We ran HSE06@PBE on Bi2Cd2O4BrCl [Pm, No. 6] and found that its calculated band-gap energy is 3.75 eV.
As measured, GaAlO3 (alloy, R-3c) has a band gap of 6.45 eV (film, XPS energy-loss onset). We ran HSE06@PBE on a β-GaAlO3(100) slab (film thickness 11.8 Å) and found that its calculated band-gap energy is 5.07 eV.
We ran PBE+D3 on the (11-20) surface of In4GaP2As3 [R3m] (4.2 Å film) and found that its calculated band-gap energy is 1.65 eV.
We ran HSE06 on HfSSe [P3m1, No. 156] and found that its calculated band-gap energy is 1.25 eV.